DFT results

## Nb6IrNi in Pm-3
GGA-PBEsol results
atomic volume: 16 Å3/atom

## MoRh2Al in P4/mmm
PET-OMAD-S (machine-learned potential) results
atomic volume: 14 Å3/atom

## RbKZn2Sb2 in P-3m1
GGA-PBEsol results
atomic volume: 31 Å3/atom

## Ca3ZnO4 in Cmmm, -1.6% uniaxial strain along [001]
GGA-PBEsol results
atomic volume: 12 Å3/atom

## KH2N in Cm
GGA-PBEsol results
atomic volume: 13 Å3/atom
measured: KH2N (P21/m): volume = 13.86 Å³/atom (diffraction)

## Sc3In3Ga2N8 in P2/m, (010) biaxial strain, ε = -2.4%
r²SCAN results
atomic volume: 11 Å3/atom

## FrRb3Se2 in P-4m2
HSE results
atomic volume: 46 Å3/atom

## BaNiRhGe2 in I-4m2
TPSS results
atomic volume: 20 Å3/atom

## RuPtNiSi3 in R3m
GGA-PBEsol results
atomic volume: 14 Å3/atom

## ordered Ga0.25Al0.75 in Cmmm
MACE-MPA-0 (machine-learned potential) results
atomic volume: 17 Å3/atom

## Ti3Cu in Fm-3m
HSE12s results
remark: doubtful: the cells may be in different spin or electronic states, so their differences needn't come from the stated change
atomic volume: 16 Å3/atom
measured: Ti3Cu (P4/mmm): volume = 15.53 Å³/atom (diffraction)

## Li3Mg2BiO6 in C2/m
GGA-PBEsol results
atomic volume: 10 Å3/atom

## BaLiCu2 in R3m
r²SCAN results
atomic volume: 23 Å3/atom

## ZnScS2 in R-3m
BEEF-vdW results
atomic volume: 19 Å3/atom

## AlBN2 in R3m, at 6 gigapascals
GGA-PBEsol results
atomic volume: 8 Å3/atom

## Nb2C in P-3m1, -3.6% uniaxial strain along [0001]
GGA-PBEsol results
atomic volume: 13 Å3/atom

## MgIrCuGa in F-43m
r²SCAN results
atomic volume: 14 Å3/atom

## MgTa2S6 in Imm2
r²SCAN results
atomic volume: 22 Å3/atom

## Al3AsSb2 in I-4m2
TPSS results
atomic volume: 28 Å3/atom

## InGaSSe in P3m1, (0001) biaxial strain, ε = +0.75%
r²SCAN+D3(BJ) results
atomic volume: 26 Å3/atom

## trigonal BaSi2 in P-3m1
PET-OMat-S (machine-learned potential) results
atomic volume: 26 Å3/atom
measured: volume = 25.20 Å³/atom (diffraction)

## SnPtS2Se2 in P-3m1
rVV10 results
atomic volume: 23 Å3/atom

## Cd3IrAu2 in P4/mmm
r²SCAN results
atomic volume: 18 Å3/atom

## CdSnBiSb in I2_12_12_1
PET-OMAD-S (machine-learned potential) results
atomic volume: 36 Å3/atom